Hf2CN (I41/amd) | PET-OMat-S (machine-learned potential) | ΔE relative to the Pmm2 configuration: -7.033 meV per atom
Ba3Y2MoO9 (P-3m1) | GW (G0W0 from r²SCAN) | computed smallest valence-to-conduction band gap at the same k-point: 3.759 eV
YCrFeCoC (Pmmm), -4.5% biaxial strain in the (001) plane, other dimensions held | DFT (LDA) | computed bandgap energy: 0.0 eV
C4H4TlI3N2 (P-1), +1.5% uniaxial strain along [010] | r²SCAN+D3(BJ) (remark: doubtful) | CBM effective mass: 2.12 m0
PrTiGe (P4/nmm), +2.4% biaxial strain in the (100) plane, other dimensions held | DFT-r2SCAN | computed bandgap energy: 0.0 eV
Ag2SiSe2S (Cmc21) | DFT-r2SCAN | ΔEf: -0.4 eV atom⁻¹
Hf4Ru5Zn (P4/mmm), at 10 GPa | DFT-r2SCAN | volume: 15 A^3/atom
CaGdSeS (P4mm) | DFT-HSE06 (remark: not the ground state) | computed bandgap energy: 0.0 eV
C4H10Cl2N6O4Zn (P21/c), at 8 GPa | DFT-HSE06 | computed bandgap energy: 5.9 eV
GeSe2 (I-42d), +0.8% biaxial strain in the (001) plane | DD-r²SCANH | computed smallest valence-to-conduction band gap at the same k-point: 3.163 eV; vs measured: unstrained GeSe2 (P21/c): band gap = 2.5 eV (crystalline)
C6N6O3 (P21), at 6 GPa | HISS (remark: doubtful) | hole effective mass mh* harmonically averaged over directions: 2.621 m0
PbLaAlS4 (P21/m) | DFT-r2SCAN (remark: doubtful: the k-points may have missed a band edge, or a crossing of bands) | CBM effective mass: 0.88 m0
Cd3Zn2Te5 (Cm) | vdW-DF-cx (remark: doubtful: it includes the strain energy of another functional's geometry) | ΔEf: -0.3 eV atom⁻¹
K2NiF4-type rubidium tetrafluoromanganate(II) | rSCAN | largest on-site spin moment: 4.610 μB
MgScTi4Ni6 (I4/mmm) | MACE-MPA-0 (machine-learned potential) | volume: 14 A^3/atom
WRh3 (Pm-3m) | WC | computed bandgap energy: 0.0 eV
AgHg2InSe4 (Ama2) | GAM | ΔE relative to the I-42m configuration: 6.984 meV per atom
VPdCoNi (Pmmm) | DFT-PBEsol | lowest zone-center optical phonon frequency (negative if imaginary): 69.88 cm⁻¹
CoPt7 (Fm-3m) | DFT (LDA) | ΔEf: 0.0 eV atom⁻¹
BeHg3STe3 (R3m) | MVS | computed smallest valence-to-conduction band gap at the same k-point: 0.537 eV
Ba3Ta2CrO9 (P-3m1) | MACE-MPA-0 (machine-learned potential) | bulk elastic modulus: 62 GPa
rock-salt nickel(II) oxide, spins alternating (001) planes | DFT-PBEsol | volume: 9 A^3/atom; vs measured: NiO (Fm-3m): volume = 9.12 Å³/atom (diffraction)
half-Heusler ScNiSb (F-43m) | AM05+U | computed bandgap energy: 0.0 eV; vs measured: band gap = 0.38 eV (Arrhenius fit of resistivity)
SrEu4Mg (P4/mmm) | DFT-PBEsol | volumetric mass density: 5.308 g/cm^3 | average nearest-neighbour interatomic distance: 3.585 Å | unit cell dimension a: 3.914 Å | unit-cell parameter c: 14.70 Å | mean distance between the europium site and the 13 closest atoms: 3.808 Å
NaGaS2 (I-42d) | PET-OMAD-S (machine-learned potential) | volume: 23 A^3/atom
Mn4CoIr7 (C2), on the lattice of Ru4CoIr7 | DFT-r2SCAN | net magnetization: 1.1 μB/atom
SrMoFeP2 (I-4m2), spins up-up-down | DFT (LDA) | computed bandgap energy: 0.0 eV
YGe2TaO8 (I-4m2), +4.5% uniaxial strain along [001] | DFT-PBEsol | computed smallest valence-to-conduction band gap at the same k-point: 3.088 eV
Ti2TaAl3 (Cmmm) | PBEsol+DMFT | largest persistent d-electron local moment in the paramagnet: 0.206 μB | maximum instantaneous local moment of a d shell: 1.631 μB | quasiparticle mass enhancement 1/Z: 1.173
In5AlP5Sb (P3m1), +1% uniaxial strain along [1-100] | DFT-PBEsol | energy difference ΔE with respect to the unstrained lattice: 0.477 meV per atom | σ (uniaxial, tension positive): 0.719 GPa
Ti4C2PSe (P-6m2) | PBEsol+DMFT | largest persistent d-electron local moment in the paramagnet: 0.070 μB | maximum instantaneous local moment of a d shell: 1.551 μB | quasiparticle mass enhancement 1/Z: 1.113
Pb2LaTaO6 (R-3) | vdW-DF-C09 | CBM effective mass: 0.46 m0